Calculated properties

According to GGA-PBE, NbB2 in P6/mmm (at 16 GPa) has a volume per atom of 9 Å³/atom.

At the PET-OMat-S (machine-learned potential) level, TiSiC₂ in P3m1, no. 156 (ordered P3m1 structure with 25% unlike-atom pairs) shows a volume per atom of 12 Å³/atom.

At the GGA-PBE level, ErHo₂Mn₄Sn₄ in Immm, no. 71 shows a volume per atom of 22 Å³/atom.

According to PET-OMat-S (machine-learned potential), Co₂ZrSnH₆ in Amm2, no. 38 ((001)-plane biaxial strain: +0.8%) has a volume per atom of 9 Å³/atom.

Measurements on Ag (Fm-3m) find a volume of 17.06 Å³/atom (diffraction). At the EAM (force field) level, Ag in Cmcm, no. 63 shows a volume per atom of 18 Å³/atom.

At the PBE+D3(BJ) level, NiPS3 in C2/m (-1% biaxial strain in the (001) plane) shows a volume per atom of 17 Å³/atom.

As measured, Sn (I4/mmm) has a volume of 29.51 Å³/atom (diffraction). At the MACE-MPA-0 (machine-learned potential) level, bct Sn in I4/mmm, no. 139 (initial space group: Immm) shows a volume per atom of 27 Å³/atom.

When PtGa2 (Fm-3m) is measured, the volume is 17.21 Å³/atom (diffraction). At the PET-MAD-S 1.6 (machine-learned potential) level, PtGa₂ in I4/mcm, no. 140 shows a volume per atom of 16 Å³/atom.